ordered In0.5Ga0.5P0.5Sb0.5 (space group P3m1, #156), -0.5% biaxial strain in the (0001) plane / r2SCAN+D3(BJ) / mean atomic volume: 27 Å3/atom
Ni2PdIn3 (space group Cmmm, #65) / r2SCAN / mean atomic volume: 18 Å3/atom
ordered Mg0.375Zn0.625O (space group Cm, #8), -0.75% biaxial strain in the (100) plane / PBEsol / mean atomic volume: 12 Å3/atom
InAl5PAs5 (space group Cm, #8) / MACE-MPA-0 (machine-learned potential) / mean atomic volume: 24 Å3/atom
SiGeC14 (space group Imm2), +1.5% biaxial strain in the (100) plane / CHGNet 0.3.0 (machine-learned potential) / mean atomic volume: 7 Å3/atom
Mo12Pt2AgAl (space group P2/m, #10) / PBE / mean atomic volume: 16 Å3/atom
WC-type MoN, +2.4% biaxial strain in the (0001) plane / LDA / mean atomic volume: 10 Å3/atom [measured: unstrained MoN (P63mc): volume 10.01 Å³/atom (diffraction)]
Li2TaNbO6 (space group R-3), +1.2% biaxial strain in the (0001) plane / LDA / mean atomic volume: 10 Å3/atom
4H-SiC (space group P63mc), -1% uniaxial strain along [0001] / PBEsol / mean atomic volume: 10 Å3/atom [measured: unstrained SiC (R3m): volume 10.33 Å³/atom (diffraction)]
Ti3C2Si MAX phase, +1% uniaxial strain along [1-100] / PBEsol / mean atomic volume: 12 Å3/atom [measured: unstrained Ti3C2Si (P63/mmc): volume 11.96 Å³/atom (diffraction)]
NaBiS2 (space group P4/mmm, #123) / PBE / mean atomic volume: 23 Å3/atom
rock-salt InN (space group Fm-3m, #225) / PBE / mean atomic volume: 13 Å3/atom [measured: InN (P63mc): volume 15.39 Å³/atom (diffraction)]